DFT results

NiCoSi (Pnma) by GGA-PBEsol → calculated density 7.678 g cm⁻³, average nearest-neighbor distance 2.298 Å, cell parameter a 4.866 Å, b 3.696 Å, c 7.010 Å, ⟨d_NN⟩ (Ni site, 15-fold coordination) 2.625 Å [experiment: a = 4.964 Å (powder, Guinier X-ray diffraction, on the paper's own axes)]